Calculated properties

Compound  Space group  System  Theory  Remark  Result  lab value
SiPSe3  #12  -  rev-vdW-DF2  -  heat of formation -0.05 eV atom⁻¹  -
CdHgZnS3  P3m1  -2.4% biaxial strain in the (0001) plane  Stillinger-Weber (force field)  -  cell volume per atom 22.4 Å^3/atom  -
zinc-blende SiGe  -  -  GFN1-xTB (tight binding)  -  ΔE relative to I-4m2 10.16 meV per atom  -
Sc2SeTe2  -  nanosheet, +3% in-plane uniaxial strain perpendicular to the shortest lattice vector  HSE  -  theoretical VBM–CBM gap 1.45 eV  -
In4AlP3As2  R3m  -  PET-OMat-S (machine-learned potential)  without LO-TO splitting  highest optical phonon frequency at Γ 361 cm^-1  -
Na4AgF3Br2  #71  -  r²SCAN  -  average electron effective mass 0.57 m_e  -
Hf3S2Se3Te  #156  +1.2% isotropic strain within the (0001) plane  PBE+D3(BJ)  doubtful  average DOS within approximately ±0.2 eV of the Fermi level 0.145 states/eV per atom  -
K2BiNbO6  #25  -  GGA-PBEsol  -  heat of formation -1.86 eV atom⁻¹  -
RbLaSn2O6  P4/mmm  +1.5% biaxial strain in the (100) plane  HSE06@PBE  -  theoretical VBM–CBM gap 2.67 eV  -
Na2PtH6  #225  +1% isotropic strain within the (001) plane  GGA-PBEsol  -  cell volume per atom 10.7 Å^3/atom  -
CsKO  #216  -  PBE+D3(BJ)  -  directionally averaged hole effective mass (harmonic mean) 2.365 m_e; C11 68.93 GPa; C12 10.14 GPa; C44 -1.53 GPa  -
PbTiN2  #166  at 8 GPa  WC  -  average DOS within approximately ±0.2 eV of the Fermi level 0.146 states/eV per atom  -
ReMnPt4Ga2  #166  -  r²SCAN  doubtful: it includes the strain energy of another functional's geometry  heat of formation -0.25 eV atom⁻¹  -
WAl3  #139  -  LDA  -  theoretical VBM–CBM gap 0.00 eV  -
BaPbZr2O6  #25  -1.2% uniaxial deformation along [100]  GGA-PBE  doubtful  directionally averaged hole effective mass (harmonic mean) 1.615 m_e  -
SrPbTi2O6  Fm-3m  -  HSE  -  theoretical VBM–CBM gap 3.21 eV  Pb0.5Sr0.5TiO3 (alloy): optical gap 3.55 eV (film)
InNbC2  P63mc  -  PBE0  -  theoretical VBM–CBM gap 1.70 eV  -
Hf4Sn2SiGeO16  P-4m2  +1.6% uniaxial strain along [110]  GGA-PBEsol  -  energy difference ΔE with respect to the unstrained lattice 0.939 meV per atom; applied uniaxial stress (σ > 0 for tension) 1.674 GPa  -
HfMo3N4  #164  -4.5% isotropic strain within the (0001) plane  optB88-vdW  -  average DOS within approximately ±0.2 eV of the Fermi level 0.348 states/eV per atom  -
InAlP2  #187  -  MACE-MPA-0 (machine-learned potential)  -  GH 25.32 GPa; VRH-averaged elastic modulus E 67.80 GPa; Poisson's ratio νH in the Hill approximation 0.339; polycrystalline longitudinal elastic wave velocity vl 5.254 km s⁻¹; S-wave velocity of the polycrystalline material 2.595 km s⁻¹; ΘD (elastic) 307.2 K  -
hafnium germanate  #113  +2.4% isotropic strain within the (001) plane  PBE0@PBE  -  theoretical minimum direct band gap 4.827 eV  -
tungsten disulfide  #194  +3.6% isotropic strain within the (0001) plane  GFN1-xTB (tight binding)  -  energy difference ΔE with respect to the unstrained lattice 30.73 meV per atom; avg. in-plane stress (+ = tension) 7.569 GPa  -
MgAg  Pm-3m  -  LDA  -  D_calc 6.498 g/cm³; average nearest-neighbor distance ⟨dNN⟩ 2.799 Å; cell length a 3.232 Å; mean distance between the silver site and the 8 closest atoms 2.799 Å  density 6.033 g/cm³ (beta', single crystal, 300 K), a = 3.31 Å (β', powder, 295 K, slightly Ag-rich, 17.34 wt% Mg, X-ray diffraction)
MgCd3O4  #156  -1% uniaxial deformation along [0001]  GLLB-SC  -  theoretical minimum direct band gap 1.451 eV  -
TiSn3S7Se  #156  -  HSE  -  theoretical VBM–CBM gap 0.78 eV  -
hexagonal gallium nitride  -  -  GGA-PBE  -  C33 354.1 GPa; C44 89.30 GPa; Poisson's ratio νH in the Hill approximation 0.246; Vickers hardness HV from an empirical formula 15.77 GPa; polycrystalline longitudinal elastic wave velocity vl 7.243 km s⁻¹; S-wave velocity of the polycrystalline material 4.204 km s⁻¹  C33 398 GPa (single crystal, 300 K), C44 105 GPa (single crystal, 300 K), Poisson's ratio 0.23 (biaxial strain, survey of literature data, x-ray lattice strain), Knoop hardness 10.8 GPa (wurtzite, 300 K), longitudinal speed of sound 7.8 km/s (from the single-crystal elastic constants), transverse speed of sound 4.444 km/s (single crystal, average of measured single-crystal elastic constants)
HfZr2SnO8  #38  -  GGA-PBEsol  -  directionally averaged hole effective mass (harmonic mean) 1.512 m_e  -
MgCd5S3Se3  #156  -1% isotropic strain within the (0001) plane  GGA-PBE  -  theoretical minimum direct band gap 0.815 eV  -
NbWTi2O8  #6  -1% isotropic strain within the (001) plane  r²SCAN  -  average DOS within approximately ±0.4 eV of the Fermi level 0.394 states/eV per atom; energy difference ΔE with respect to the unstrained lattice 1.956 meV per atom; avg. in-plane stress (+ = tension) -2.972 GPa  -
Y2Sc5InN8  #65  -  r²SCAN  -  cell volume per atom 12.5 Å^3/atom  -
ThSbSe  P4/nmm  -  PBEsol+SOC  doubtful: it includes the strain energy of another functional's geometry  heat of formation -1.27 eV atom⁻¹  -
Cu3V2Sb4  #194  -2.25% uniaxial deformation along [1-100]  r²SCAN  -  average DOS within approximately ±0.4 eV of the Fermi level 0.428 states/eV per atom; energy difference ΔE with respect to the unstrained lattice 5.088 meV per atom; applied uniaxial stress (σ > 0 for tension) -3.830 GPa  -